DFT results

crystal; space group; case; measured; functional; remark; result
2H-VSe2; P63/mmc; -; -; rVV10; without LO-TO splitting; highest Γ-point phonon frequency 319 1/cm
Y₃Sc₂InN₆; C2/m; ε_[010] = +3.6%, uniaxial; -; GGA-PBEsol; doubtful; "average high-frequency dielectric constant 10.33; directionally averaged long-wavelength refractive index 3.213"
MnPd₂Sn; Fm-3m; -; -; MACE-MPA-0 (machine-learned potential); without LO-TO splitting; highest Γ-point phonon frequency 159 1/cm
Li₆ZrSn; Amm2; -; -; r²SCAN; -; "density 2.639 g/cm³; mean nearest-neighbour distance 2.898 angstrom; lattice parameter a 4.807 angstrom; lattice parameter b 5.841 angstrom; cell parameter along the c axis 11.28 angstrom; mean bond length between the Li site and its 12 nearest neighbours 3.051 angstrom"
SiC₃O₈; C2; -; -; N12; -; CBM effective mass 0.93 mₑ
MgPd2Zn3; P6/mmm; -; -; vdW-DF-C09; -; frequency of the lowest Γ-point optical mode (negative values denote imaginary frequencies) 23.30 1/cm
Zn2Si2PAs3; C2; +3% biaxial strain in the (001) plane; -; DD-RSH-CAM; -; computed lowest direct band-gap energy E_dir 1.794 eV
Cu₃Al₂; I4/mmm; -; -; r2SCAN+rVV10; -; D(E) averaged from about 0.2 eV below to about 0.2 eV above E_F 0.218 states/eV per atom
Mn₂NiSi; P4/mmm; -; -; PBEsol+SOC; -; total magnetic moment per atom 0.95 Bohr magnetons per atom
ScZrN; P-6m2; -; -; HSE; -; mean atomic volume 15.8 Å3/atom
sinoite (Si₂N₂O); -; -; a = 8.872, b = 5.492, c = 4.849 Å (diffraction, on the paper's own axes), density = 2.84 g/cm³ (sinoite); r²SCAN; -; "lattice parameter a 8.885 angstrom; lattice parameter b 5.501 angstrom; cell parameter along the c axis 4.856 angstrom; density 2.804 g/cm³; mean nearest-neighbour distance 1.663 angstrom; average distance d_avg from Si to the 4 nearest atoms 1.700 angstrom"
Sr₂GaPO₆; I4/m; at the lattice parameters of Sr₂GaSbO₆; -; EV93; -; computed band gap E_g 0.49 eV
K₃HCl₂; P-3m1; ε_[11-20] = -1.5%, uniaxial; -; DFT-LDA; -; mean atomic volume 25.4 Å3/atom
Pb₃SnS₂Se₂; Cmmm; -; -; PBE0+SOC; -; computed lowest direct band-gap energy E_dir 0.279 eV
Hf₃PbO₈; Immm; -; -; PET-MAD-S 1.6 (machine-learned potential); -; highest Γ-point phonon frequency of the simulation cell 773.0 1/cm
FeCoB₂; Imm2; -; -; r²SCAN; -; mean atomic volume 8.3 Å3/atom